DFT results

monoclinic Sr2CaWO6; HSEsol; theoretical band gap Eg: 4.7 eV; vs observed: optical gap = 3.6 eV (at room temperature, from the onset of optical absorption)
orthorhombic AgNbO3 (space group Pbcm, orthorhombic); AM05; theoretical band gap Eg: 1.7 eV; vs observed: band gap = 2.8 eV (polycrystal, UV-vis absorption)
FeGe(OH)6 (space group P1); vdW-DF2; theoretical band gap Eg: 0.4 eV
perovskite KZnF3 (space group Pm-3m, cubic); HSE; theoretical band gap Eg: 6.3 eV
alpha-ThSi2-type LaSi2 (space group I41/amd); PBE0; theoretical band gap Eg: 0.0 eV; vs observed: band gap = 0 eV (a metal, no gap)
BiSbTeSe2 (space group R3m, rhombohedral); GGA-PBEsol; theoretical band gap Eg: 0.4 eV; vs observed: BiSbTeSe2 (alloy, R-3m): band gap = 0.16 eV (300 K, onset of infrared transmittance)
cesium mercury sulfide (Cs2Hg6S7) (space group P42nm, tetragonal); PBE0; theoretical band gap Eg: 2.0 eV; vs observed: band gap = 1.63 eV (single crystal, direct, undoped)
NaGe3P3 (space group Pmc21, orthorhombic), using the r²SCAN-relaxed structure; r2SCAN's gap plus its shift to 300 K, by r2SCAN's harmonic phonons, and in part a learned potential's expansion of a structure that it relaxed and DFT didn't; theoretical band gap Eg: 1.2 eV; vs observed: band gap = 2.06 eV (powder, diffuse reflectance)
sodium lutetium sulfide (NaLuS2) (space group R-3m, rhombohedral), using the r²SCAN-relaxed structure; G0W0 from HSE06; theoretical band gap Eg: 4.2 eV
Ba5In4Te4S7 (space group Imm2, orthorhombic), r2SCAN+rVV10 optimized structure; HSE; theoretical band gap Eg: 2.0 eV; vs observed: band gap = 2.13 eV (optical absorption edge)
rubidium terbium selenide (RbTbSe2) (space group R-3m, rhombohedral), r2SCAN+rVV10 optimized structure; LC-ωPBE (remark: 4f levels left out); theoretical band gap Eg: 7.3 eV
SrGa2S4 (space group Fddd), on the r2SCAN structure; LC-ωPBE; theoretical band gap Eg: 8.9 eV; vs observed: band gap = 4.4 eV (orthorhombic)